* tetragonal Ta3In (space group P4/mmm, No. 123): rev-vdW-DF2 average volume per atom 19 A^3/atom
* wurtzite zinc oxide: SevenNet-l3i5 (machine-learned potential) average volume per atom 12 A^3/atom [expt.: volume = 11.90 Å³/atom (293 K, diffraction)]
* tetragonal Zr2Se (space group P4/nmm, No. 129): PBEsol average volume per atom 21 A^3/atom [expt.: Zr2Se (Pnnm): volume = 19.98 Å³/atom (diffraction)]
* tetragonal AuAg2In (space group I-4m2, No. 119): BEEF-vdW average volume per atom 20 A^3/atom